Calculated properties

Fe₁₃Pt₃ [Amm2, #38] / r2SCAN meta-GGA / density 10.76 g/cc / E_hull (compound itself excluded from the hull) 33 meV atom⁻¹ / atomization energy per atom 4.99 eV per atom / electronic DOS g(EF) 0.53 per eV per atom
Bi₂Ta₃S₆ [P6₃/mcm, #193] / G0W0@r2SCAN / band narrowing at EF from r2SCAN to G0W0 0.00 % / r2SCAN+G0W0 occupied QP bandwidth 7.41 eV / quasiparticle renormalization factor Z at EF from G₀W₀ on top of r²SCAN 0.667
Ta₄NbC₄ [I4/m, #87] / r2SCAN meta-GGA / calculated Eg 0.00 eV
Ti₅Sn₃O [P6₃/mcm, #193], wavelength: 633, thickness: 10 / PBEsol, from the optical spectrum / plasma frequency of the Drude term 2.42 eV
YPd₂O₄ [I4₁/a, #88], (112) slab / r2SCAN meta-GGA / surface formation energy 1.68 J/m²
NbPt₆Ga [P4/mmm, #123] / r2SCAN meta-GGA / atomic volume 15.3 Å³ per atom
CuInTeS [I2₁2₁2₁, #24], (101) slab / r2SCAN meta-GGA / surface formation energy 0.34 J/m²
Ni₃Si [Pm3̄m, #221] / r2SCAN meta-GGA / density 8.17 g/cc / E_hull (compound itself excluded from the hull) -20 meV atom⁻¹ / atomization energy per atom 5.08 eV per atom / electronic DOS g(EF) 0.51 per eV per atom [lab value: density 7.87 g/cm³ (cubic, calculated from X-ray lattice constants)]
Li2PbGeS4 [I-42m] / r2SCAN meta-GGA / net magnetization 0.00 Bohr magnetons per atom
SrSb₂O(BO₃)₂ [P6₃/m, #176] / Meep, on r2SCAN+rVV10 with the gap of HSE06 / metalens zone efficiency at 532 nm 28.3 %
Be2SnGeAs4 [I-4] / strained cells' stresses (r2SCAN) / longitudinal elastic stiffness given to AMSET 140 GPa
Pb₃CdSe₄ [R3̄m, #166], temperature: 600, bands: hse06, carriers: electrons, doping: 19 / strained cells' stresses (r2SCAN+rVV10) / longitudinal elastic stiffness given to AMSET 92 GPa
Ca2LaAgF8 [I4/mmm] / HSE06 hybrid DFT / calculated direct band gap 5.68 eV
In2AsP [P-4m2] / BSE on r2SCAN / linear dichroism at the P 1s absorption edge 0.06 Mb / BSE core-exciton binding energy of the first P K-edge peak -1.9 eV
Mg₃In₂Se₆ [R3, #146] / r2SCAN+rVV10 / calculated Eg 1.48 eV
Zn2PN3 [Cmc21] / optB86b-vdW / atomic volume 10.6 Å³ per atom
ScAuSi [P6̄m2, #187], (202̄3) slab / r2SCAN meta-GGA / surface formation energy 1.51 J/m²
LaCrTeO₆ [P3̄1c, #163], temperature: 300, mass of: La, mass: 69.7 / Boltzmann equation in r2SCAN+U, with La's mass set to 69.7 (remark: without scattering by spins) / orientation-averaged phonon thermal conductivity at 300 K from the Boltzmann transport equation using r²SCAN+U and a modified mass for one element 8.61 W/(m·K) / κL along the highest-κL direction with one element's mass modified (BTE, r²SCAN+U, 300 K) 9.76 W/(m·K) / lattice thermal conductivity along the least conductive direction at 300 K (BTE, r2SCAN+U, atomic mass of one element modified) 6.32 W/(m·K) / ratio of κph in the most conductive direction to that in the least conductive at 300 K with one element assigned a different mass (BTE, r2SCAN with Hubbard U) 1.54 / isotopically pure κ_lat at 300 K (orientational average, phonon BTE, r²SCAN+U, mass substitution on one element) 8.67 W/(m·K) / a-axis lattice thermal conductivity at 300 K (BTE, r2SCAN+U, atomic mass of one element modified) 9.76 W/(m·K)
Mg2Cd3TeS4 [I-4m2] / r2SCAN meta-GGA / density 4.10 g/cc / E_hull (compound itself excluded from the hull) 42 meV atom⁻¹ / atomization energy per atom 3.14 eV per atom
CoNbO4 [C2/m] / r2SCAN+rVV10 / atomic volume 11.6 Å³ per atom [lab value: volume 11.76 Å³/atom (diffraction)]
Cu₂TiTe₃ [C2/m, #12], wavelength: 2500, thickness: 10 / r2SCAN+rVV10 / solar absorption efficiency of a flat surface 58 % / visible light transmittance of a film 10 nm thick 31 % / width of the spectral range with hyperbolic behavior 0.00 eV / reflectivity difference ΔR between polarisations at λ = 2500 nm 6 points
As₂Te₂S [P2₁/c, #14] / r2SCAN+rVV10 / calculated Eg 1.15 eV
Zr₄Zn₂O [C2/m, #12] / DFT (PBEsol) / K0 133 GPa
Sr₂YFe₂AlO₇ [Ima2, #46] / r2SCAN+U / largest atomic magnetic moment 3.28 Bohr magnetons / saturation magnetisation μ_0M_s 0.00 T / energy by which FM order is favored over the best competing order -52 meV per magnetic atom